| Formula | Space group | System | Functional | Result | observed |
|---|---|---|---|---|---|
| rhombohedral DyScSb2 | #166 | - | r2SCAN | resistivity ρ at 300 K 19 μΩ-cm | - |
| Y5RhAu9 | Cm | - | r2SCAN | resistivity ρ at 300 K 26 μΩ-cm | - |
| orthorhombic Rb2MgHgCdTe4 | #23 | - | r2SCAN+rVV10 | modulus of rigidity (G) 9 GPa; modulus of elasticity 23 GPa | - |
| BaWNF5 | P21 | - | HSEsol | magnetic moment per atom 0.0 μ_B/atom | - |
| NbZn2Ga | P4/mmm | (111) surface | r2SCAN | surface formation energy 1.7 J/m^2 | - |
| tetragonal YCoNiSi2 | #119 | (105) surface plane | PBEsol | surface formation energy 1.9 J/m^2 | - |
| Cs4B6Bi5Sb6 | R3 | - | HSE06 | theoretical direct band gap 0.87 eV; crystal density 5.16 g/cm^3; energy relative to competing phases 62 meV/atom | - |
| tetragonal Tl2HgS4 | #82 | - | r2SCAN+rVV10 | bulk modulus K 32 GPa | - |
| monoclinic Pb4S7 | #5 | temperature: 300, bands: hse06, carriers: holes, doping: 19 | r2SCAN's bands fitted to HSE06's (with spin-orbit coupling) | E_CBM − E_VBM of the bands used (HSE06+SOC) 1.23 eV | - |
| trigonal ZnBe2Te3 | #156 | - | r2SCAN+rVV10 | formation energy per atom -0.5 eV atom⁻¹ | - |
| cubic BAsO3 | #198 | - | r2SCAN | modulus of rigidity (G) 4 GPa; modulus of elasticity 11 GPa | - |
| GaP | - | temperature: 300, grain: 20 | r2SCAN | largest eigenvalue of κ_lat (r2SCAN, phonon BTE, T = 300 K) 102.25 W m-1 K-1; average LTC at 300 K excluding isotope scattering, from r2SCAN Boltzmann transport calculations 113.20 W m-1 K-1; four-phonon scattering fraction for heat-carrying modes at 300 K from the Boltzmann transport equation with r2SCAN 14.7 %; κ-weighted median phonon MFP (r2SCAN, BTE, 300 K) 733.9 nm; a-axis lattice thermal conductivity at 300 K (r2SCAN, phonon BTE) 102.25 W m-1 K-1; component of the lattice thermal conductivity tensor along b at 300 K (DFT-r2SCAN, BTE) 102.25 W m-1 K-1 | thermal conductivity = 77 W/(m K) (300 K, handbook value) |